Computed values

r2SCAN meta-GGA gives Mg6ZnGa [Pm-3] a formation enthalpy of -0.02 eV per atom.
r2SCAN meta-GGA gives Cs3RbTe2 [P-4m2] (+1.5% biaxial strain in the (001) plane) a calculated energy gap of 2.12 eV.
r2SCAN meta-GGA predicts that zinc telluride [F$\bar{4}$3m, #216] has an average lattice thermal conductivity at room temperature of 20.41 W/(m K) and an average κ$_L$ at room temperature (isotopically pure) of 21.39 W/(m K). In experiments on it, the thermal conductivity is 18 W/(m K) (300 K).
PET-OMat-S (machine-learned potential) gives Ga4NSb2As [I-42m] a highest zone-center phonon frequency of the computed cell of 469.6 cm^-1.
TPSS gives WSn [P6/mmm] (on the lattice of VSn) an electronic density of states near the Fermi level (within about 0.2 eV) of 0.500 states/eV per atom.
PET-OMAD-S (machine-learned potential) gives NbTiMo4 [Cmm2] (remark: without LO-TO splitting) a highest-frequency Γ mode without LO–TO splitting of 252 cm^-1.
optB86b-vdW+SOC predicts that AgMnO$_2$ [C2/m, #12] (+2% (100) biaxial strain) (remark: not the ground state) has an electronic density of states near the Fermi level (within about 0.2 eV) of 0.147 states/eV per atom, a maximum local spin moment of 3.622 μB and a maximum on-site orbital magnetic moment (absolute value) of 0.006 μB.
HSE06 hybrid DFT gives copper(II) oxide [P4$_2$/mmc, #131] (-1.6% uniaxial strain parallel to [100]) a calculated energy gap of 0.00 eV.
DFT (PBEsol) gives Ti$_6$Nb$_4$CoPd [I4/mmm, #139] (+0.5% (110) biaxial strain) (remark: without LO-TO splitting) a highest-frequency Γ mode without LO–TO splitting of 270 cm^-1.
DFT (PBEsol) predicts that Ba3BrCl5 [Amm2] has a volume of 29.1 Å3/atom.
MACE-MPA-0 (machine-learned potential) gives BaNi [P6$_3$/mmc, #194] a formation enthalpy of 0.05 eV per atom.
DFT (PBEsol) gives bismuth orthotantalate [I4$_1$/a, #88] a volume of 13.2 Å3/atom. Experiment gives BiTaO4 (Pnna) a volume of 13.72 Å³/atom (diffraction).
vdW-DF predicts that BaIr [R-3m] (at 8 GPa) has a volume of 26.5 Å3/atom.
DFT (PBEsol) gives Hf4N [Pm-3m] a frequency of the lowest Γ-point optical mode (negative values denote imaginary frequencies) of 119.8 cm^-1.
SCAN predicts that C11b molybdenum digermanide has an electronic density of states near the Fermi level (within about 0.2 eV) of 0.117 states/eV per atom.
OFR2 gives ScRhTe [F-43m] a formation enthalpy of -1.13 eV per atom.
HSE06+D3 predicts that In$_2$Ga$_2$SSe$_3$ [Cm, #8] has a mean bond length at the Ga site for 4-fold coordination of 2.475 Å.
Hartree-Fock predicts that sodium indium double tungstate [P$\bar{3}$m1, #164] has a calculated minimum direct band gap of 14.52 eV.
DFT-LDA predicts that GaAlNP [P$\bar{4}$m2, #115] has a formation enthalpy of -0.62 eV per atom.
r2SCAN meta-GGA gives sodium cadmium orthophosphate [I$\bar{4}$, #82] (+3% biaxial strain parallel to (100), zero out-of-plane strain) (remark: without LO-TO splitting) a highest-frequency Γ mode without LO–TO splitting of 998 cm^-1.
PET-OMat-S (machine-learned potential) predicts that BaSr$_3$Ga$_4$In$_4$ [Pm, #6] (remark: without LO-TO splitting) has a highest-frequency Γ mode without LO–TO splitting of 154 cm^-1.
vdW-DF3-opt1 predicts that Ta4WMoCu2 [Amm2] has a calculated energy gap of 0.00 eV.
HSE12+SOC gives alpha-Bi2SeO5 [Aem2] (+0.8% uniaxial strain along [001]) a calculated minimum direct band gap of 4.126 eV.
DFT (PBEsol) predicts that MgBeZn$_2$O$_4$ [P3m1, #156] (remark: without LO-TO splitting) has a highest-frequency Γ mode without LO–TO splitting of 910 cm^-1.
HISS predicts that SrCa$_2$F$_6$ [P$\bar{3}$1m, #162] (remark: without LO-TO splitting) has a highest-frequency Γ mode without LO–TO splitting of 392 cm^-1.
rev-vdW-DF2 gives Rb$_2$CaBrClI$_2$ [Immm, #71] a hole effective mass (harmonic mean over directions) of 1.231 m_e, a Voigt–Reuss–Hill shear modulus of 5.68 GPa, an E$_{VRH}$ of 15.34 GPa, a highest zone-center phonon frequency of the computed cell of 289.8 cm^-1, a Poisson's ratio (Hill) of 0.351 and a polycrystalline longitudinal sound velocity of 2.679 km/s.
DFT (PBEsol) gives VSi [P2$_1$3, #198] a formation enthalpy of -0.53 eV per atom.
HSE06 hybrid DFT predicts that MnRh$_2$Al$_3$ [P4/mmm, #123] has a volume of 13.7 Å3/atom.
r2SCAN meta-GGA predicts that AgCd$_2$GaSe$_4$ [I$\bar{4}$2m, #121] (fixed AgCd$_2$InSe$_4$ cell) has a mean nearest-neighbor separation of 2.554 Å and an average Ga-site bond length (4 nearest neighbors) of 2.459 Å.
HSE06 hybrid DFT predicts that hafnium dioxide [C2/m, #12] has a frequency of the lowest Γ-point optical mode (negative values denote imaginary frequencies) of 126.3 cm^-1.
HSE06 hybrid DFT predicts that AuAlTe$_2$ [I$\bar{4}$2d, #122] has a formation enthalpy of -0.41 eV per atom.
PET-OMAD-S (machine-learned potential) predicts that NbW$_2$C$_2$ [R$\bar{3}$m, #166] has a volume of 11.8 Å3/atom.